Simulation summary

Within DFT-PBEsol, Y$_3$Sc$_2$GaN$_6$ (P3m1) is found to have a length of lattice vector a of 3.293 Å, a c-axis length of 15.87 Å, a calculated density of 5.685 g cm⁻³, a mean nearest-neighbour (NN) spacing of 2.300 Å, a d$_{min}$(N–first shell) of 2.214 Å and a first-shell N bond distance (max.) of 2.391 Å.
MnO$_2$ (P4$_2$nm) (-0.5% strain applied along the [110] axis) was studied in DFT-PBE, where its volume per atom equals 9 A^3/atom. In experiments on unstrained MnO2 (P42/mnm), the volume is 9.25 Å³/atom (diffraction).
Within DFT-PBE, Cs3ClBr2 (P-6m2) is found to have a modulus of rigidity (Hill average) of 4.92 GPa, a VRH Young's modulus of 12.79 GPa, a c$_{11}$ of 15.17 GPa, a c$_{12}$ of 8.28 GPa and a c$_{13}$ of 6.86 GPa.
Within DFT-PBE, tetragonal CaTiO$_3$ (I4/mcm) ((001) in-plane biaxial strain of -1%) is found to have a volume per atom of 11 A^3/atom. In the lab, unstrained CaTiO3 (I4/mcm) shows a volume of 11.76 Å³/atom (298 K, diffraction).
ordered GaSe$_{0.75}$S$_{0.25}$ (P3m1) was studied in HSE06@PBE, where its theoretical lowest direct bandgap equals 1.869 eV.
Pb2TiTaO6 (P4/mmm) was studied in DFT-PBE, where its density of states N(E) averaged over approximately E$_F$ ± 0.2 eV equals 0.312 states/eV per atom, its DOS spin polarization near E$_F$ equals 24.34 % and its maximum spin magnetic moment on a single atom equals 0.403 μ_B.
Within DFT-PBEsol, CsPbSnI5 (Fmmm) is found to have a theoretical energy band gap of 1.7 eV.
K2AuF5 (Cmcm) was studied in revPBE+D3(BJ) (remark: doubtful: it includes the strain energy of another functional's geometry), where its formation enthalpy equals -1.9 eV atom⁻¹.